[GGA-PBE] BN (F-43m): unit-cell parameter a = 3.624 Å, volumetric mass density = 3.464 g/cm^3, mean NN distance = 1.569 Å [expt.: a = 3.616 Å (cubic, 300 K), density 3480 kg/m³, or 3.48 g/cm³ (cubic (β))]
[GGA-PBEsol] BaZrPt₄ (F4̄3m): atomic volume = 19 Å3/atom
[r²SCAN] SrCd₂Ge₂ (I4/mmm): electronic DOS in a window of about ±0.2 eV centered on the Fermi energy = 0.372 states/eV per atom
[MACE-MPA-0 (machine-learned potential)] Zn₄S₃O (P3m1), under biaxial strain of -2% in the (0001) plane: atomic volume = 18 Å3/atom
[GGA-PBE] HfSnSe₄ (P4̄m2): formation energy per atom = -0.6 eV atom⁻¹
[AM05] InN: bulk elastic modulus = 119 GPa [expt.: bulk modulus 139 GPa (wurtzite, from measured elastic constants)]
[WC] Hf₂NbN₃ (I4/mmm), +2.4% [001] uniaxial strain: calculated band gap = 0.0 eV
[LAK] CdSnS2 (P4mm) (remark: doubtful): electronic DOS in a window of about ±0.2 eV centered on the Fermi energy = 0.032 states/eV per atom
[GGA-PBEsol] vacancy-ordered double perovskite Rb₂WCl₆ (Fm3̄m): electronic DOS in a window of about ±0.2 eV centered on the Fermi energy = 1.137 states/eV per atom
[r²SCAN] B2 PtAl, under biaxial strain of -0.75% in the (001) plane: electronic DOS in a window of about ±0.2 eV centered on the Fermi energy = 0.318 states/eV per atom, strain energy = 0.721 meV/atom, mean biaxial stress (tension positive) = -0.494 GPa
[PBE+D3(BJ)] NbW3S7Se (Pm), -2% biaxial strain in the (001) plane: strain energy = 12.88 meV/atom, mean biaxial stress (tension positive) = -5.899 GPa
[GGA-PBEsol] CdZnF4 (Cmmm): calculated direct band gap = 2.879 eV
[GGA-PBE] Ba₂YNbO₆ (Fm3̄m), +1.5% [111] uniaxial strain (remark: doubtful): hole conductivity effective mass (directional harmonic mean) = 1.476 m_0
[LDA] orthorhombic GeS (Pnma), -1.5% biaxial strain in the (100) plane: hole conductivity effective mass (directional harmonic mean) = 0.417 m_0 [expt.: unstrained GeS (orthorhombic layered, Pnma): hole mass 1.59 m_e (along b, 77 K, ARPES)]
[vdW-DF-cx] zinc-blende GaN (F-43m): atomic volume = 12 Å3/atom [expt.: GaN (P63mc): volume 11.52 Å³/atom (diffraction)]
[r²SCAN] Ba₂SrTi₃O₉ (Cmmm), under biaxial strain of -2% in the (001) plane: atomic volume = 12 Å3/atom